Simulation summary

According to r2SCAN meta-GGA, BaAl2ZrO6 in P4/mmm has an average volume per atom of 10.5 Å3/atom.

According to r2SCAN meta-GGA, Pb2ZrSnO6 in Pmm2 (+1.5% uniaxial strain along [100]) (remark: doubtful) has a mh* (harmonic average over directions) of 1.695 mₑ.

At the HSE06 hybrid DFT level, tetragonal LuNbO4 in P-4m2, #115 shows a computed minimum vertical band gap of 3.409 eV.

According to LDA (VWN), monoclinic Ta3VC4 in C2/m, #12 (ordered variant in C2/m) has a mean density of states in a window of roughly ±0.4 eV centred on EF of 0.400 states/eV per atom.

According to r2SCAN+rVV10, tetragonal LuBiAl2O6 in P4/mmm, #123 has a computed Eg of 2.94 eV.

At the GFN1-xTB (tight binding) level, orthorhombic Ge5Si in Imm2, #44 (+0.5% (001) biaxial strain) (remark: doubtful: the gap is so narrow that the bands may be inverted) shows a mh* (harmonic average over directions) of 0.053 mₑ.

According to SevenNet-l3i5 (machine-learned potential), rhombohedral RbHg2BO3F2 in R32, #155 (remark: without LO-TO splitting) has a highest phonon wavenumber at q = 0 (without LO–TO splitting) of 1196 cm⁻¹.

At the PET-MAD-S 1.6 (machine-learned potential) level, NaNbS2 in P63/mmc (-1.5% biaxial strain in the (0001) plane) (remark: without LO-TO splitting) shows a highest phonon wavenumber at q = 0 (without LO–TO splitting) of 405 cm⁻¹.

According to DFT-LDA, WHfO4 in Cmmm (-1.2% biaxial strain in the (001) plane) has a mean density of states in a window of roughly ±0.2 eV centred on EF of 0.761 states/eV per atom.

According to DFT (PBEsol), trigonal Ga2AlN3 in P3m1, #156 (+3% (0001) biaxial strain) has a lattice strain perpendicular to the (0001) planes of -1.200 %.

According to r2SCAN meta-GGA, SrFe2ZrO6 in P4/mmm (at 9 GPa) has a net spin moment of 0.21 μB per atom.

According to DFT (PBE), orthorhombic ordered HfSn0.5Si0.5O4 in Cmm2, #35 has a formation energy from the elements of -2.74 eV per atom.

According to PBE+U, monoclinic Tl3MnReO8 in Cm, #8 has a maximum local spin moment of 1.060 μ_B.

According to DFT (PBE), tetragonal MnCrO2 in I4_1/amd, #141 has a net spin moment of 2.12 μB per atom.

At the r2SCAN meta-GGA level, rhombohedral LaTi2BiO6 in R32, #155 (ε_biax = +1.6% in the (0001) plane, all other strains zero) shows a mean density of states in a window of roughly ±0.2 eV centred on EF of 0.390 states/eV per atom.

At the DFT (PBEsol) level, PbFCl-type BaFBr (uniaxial [110] strain of +2.4%) shows a wavenumber of the lowest-lying optical phonon at the Brillouin zone centre (negative if imaginary) of 72.74 cm⁻¹, an average high-frequency dielectric constant of 3.361 and a mean long-wavelength refractive index of 1.833. In the lab, unstrained BaFBr (P4/nmm) shows a refractive index of 1.724 (powder, at 589 nm, along c, grain immersion in white light).

According to MACE-MPA-0 (machine-learned potential), cubic RbTaF3 in Pm-3m, #221 has a compression modulus of 75 GPa.

According to r2SCAN meta-GGA, rock-salt PbS has a compression modulus of 58 GPa. In the lab, it shows a bulk modulus of 58.6 GPa (galena, 298 K, adiabatic, from single-crystal constants).

At the DFT-LDA level, orthorhombic ordered Hf0.25Zr0.5Ti0.25Si in Pmm2, #25 (external pressure of 8 GPa) shows a mean density of states in a window of roughly ±0.2 eV centred on EF of 0.465 states/eV per atom.

According to EAM (force field), monoclinic PtCu5 in P2/m, #10 has a wavenumber of the lowest-lying optical phonon at the Brillouin zone centre (negative if imaginary) of 75.96 cm⁻¹.

According to PW91, rhombohedral MnP2FeO6 in R3, #146 has a net spin moment of 0.10 μB per atom.

According to DFT (PBEsol), CdMnTe2 in Cmmm has a net spin moment of 0.00 μB per atom.

According to GW (G0W0@PBE), Zn2STe in P-4m2 (-1% biaxial strain in the (001) plane) has a computed Eg of 1.55 eV. Measurements on unstrained ZnS0.5Te0.5 (alloy) find a band gap of 2.36 eV.

According to LAK, HfVO4 in I-4m2 has a mean density of states in a window of roughly ±0.2 eV centred on EF of 0.586 states/eV per atom, a spin polarisation in the vicinity of the Fermi level of 100 % and a maximum local spin moment of 1.088 μ_B.

At the PET-OMat-S (machine-learned potential) level, trigonal Li3Cu3PAs in P3m1, #156 shows a wavenumber of the lowest-lying optical phonon at the Brillouin zone centre (negative if imaginary) of 19.56 cm⁻¹.

According to DFT (PBEsol), orthorhombic TaZr2TiSi8 in Amm2, #38 has an average volume per atom of 15.3 Å3/atom.

At the DFT (PBEsol) level, B2 TiRu in Pm-3m shows a lattice parameter a of 3.047 angstrom, a crystallographic density Dx of 8.746 g/cm^3 and an average nearest-neighbour interatomic distance of 2.638 angstrom. In the lab, it shows a = 3.067 Å (B2).

At the DFT (PBEsol) level, MnAu2 in I4/mmm (+1.5% biaxial strain in the (001) plane) shows a mean density of states in a window of roughly ±0.2 eV centred on EF of 0.327 states/eV per atom, a mean Fermi velocity ⟨vF⟩ of 7.874 10⁵ m/s, a spin polarisation in the vicinity of the Fermi level of -2.83 %, a maximum local spin moment of 3.722 μ_B, a strain energy Es of 2.902 meV atom⁻¹ and an average in-plane normal stress (+ tensile, − compressive) of 2.009 GPa. In experiments on unstrained MnAu2 (tetragonal, I4/mmm), the ordered moment is 3.04 μB (for Mn, 290 K).

At the DFT-LDA level, orthorhombic HfTaNb2N4 in Pmm2, #25 (-0.5% (001) biaxial strain) shows a lattice parameter a of 2.960 angstrom, a lattice parameter b of 5.438 angstrom, a c-axis length of 5.174 angstrom, a crystallographic density Dx of 11.99 g/cm^3, an average nearest-neighbour interatomic distance of 2.175 angstrom and a shortest bond length from Nb to its first coordination sphere of 2.180 angstrom.

According to r2SCAN meta-GGA, CdHgSe2 in P-4m2 (remark: without LO-TO splitting) has a highest phonon wavenumber at q = 0 (without LO–TO splitting) of 178 cm⁻¹.

According to SevenNet-l3i5 (machine-learned potential), tetragonal AuGaTe2 in P4/mmm, #123 (P4/mmm configuration, 50% heteroatomic pairs) has a formation energy from the elements of -0.13 eV per atom.

At the DFT (PBEsol) level, rhombohedral Sr2BN2Cl in R-3m, #166 shows a c33 of 75.42 GPa, a c44 of 11.72 GPa, an isotropic Poisson ratio (VRH) of 0.348, a longitudinal sound speed in the polycrystalline material of 4.670 km/s, a transverse acoustic velocity vT in polycrystalline form of 2.256 km/s and a Debye temperature ΘD from the average sound velocity of 277.0 K.